crystal, symmetry, system, method, result, experiment
Na2Tl5Ag3Mg2Hg2S14, P21, -, r2SCAN, computed bandgap energy 0.62 eV, -
SrPoO3, R-3, -, r2SCAN, net spin moment 0.00 μB/atom, -
LuGa3, P63/mmc, -, r2SCAN, volume 18.2 Å3/atom, LuGa3 (Pm-3m): volume 18.11 Å³/atom (diffraction)
Nb6O, Fddd, -, r2SCAN, mass density 8.28 g cm⁻³; energy above the convex hull of competing phases 14 meV/atom; E_coh 6.54 eV/atom; density of states at the Fermi level 0.60 per eV per atom, -
Sn2RuTe2, P21, -, HSE06, computed bandgap energy 0.79 eV, -
ZrIr, Pnma, (210) surface, PBEsol, electron work function 4.20 eV, -
Ca2Pt(OH)2S2, C2/m, -, r2SCAN, weighted surface energy γ̄ (Wulff shape) 0.45 J/m²; area fraction of the dominant facet family in the Wulff shape 40 %; flatness of the equilibrium crystal habit 1.34; elongation of the Wulff polyhedron 1.8; sphericity Ψ of the equilibrium particle shape 0.82; energy of formation for a particle 5 nanometres in size -1.657 eV/atom, -
Y5Au2Bi, I4/mcm, neutral Bi-site vacancy (V_Bi), r2SCAN+rVV10, net moment change per monovacancy (ΔM_vac) 0.00 μB, -
Ti5C3O2, R-3m, -, r2SCAN, modulus of rigidity (G) 140 GPa; Young's modulus 352 GPa, -
CaTi3Sb4, Fmmm, -, r2SCAN+rVV10, net spin moment 0.00 μB/atom, -
ZrTaN3, Pnma, -, HSE06, net spin moment 0.00 μB/atom, -
BaCu2Si(11-24) slab, P63/mmc, -, r2SCAN, electron work function 2.87 eV, -
yttrium oxysulfide, P63/mmc, -, r2SCAN, net spin moment 0.00 μB/atom, -
TaRu2, I4/mmm, -, r2SCAN, volume 15.4 Å3/atom, -
PbCu2GeS4, P3121, -, HSE06, volume 21.1 Å3/atom, -
La3Ir3O11, Pn-3, -, r2SCAN, volume 12.6 Å3/atom, volume 12.60 Å³/atom (diffraction)
AcIr2Si2(011) slab, P21/c, -, r2SCAN, surface energy γ 1.41 J/m², -
CaGe4(0001) slab, P-3m1, -, r2SCAN, electron work function 4.91 eV, -
β-MgMoO4, C2/m, -, r2SCAN+rVV10, volume 13.2 Å3/atom, "volume 13.23 Å³/atom (293 K, diffraction)"
MgZn2O3, P61, -, HSE06, computed lowest direct bandgap 3.36 eV, "MgZn2O3 (alloy, P63mc): band gap 3.99 eV (film, optical transmission)"
Ca3ZnO(110) slab, Pm-3m, -, r2SCAN, electron work function 2.66 eV, -
Ba2SrCaZr2Nb2O12, R-3, -, r2SCAN, ΔEf -3.23 eV/atom, -
Cu16Cd8GeSi8Te7S24, Cm, -, r2SCANh, net spin moment 0.00 μB/atom, -
CoNi2B(201) slab, Pnma, -, r2SCAN, surface energy γ 2.48 J/m², -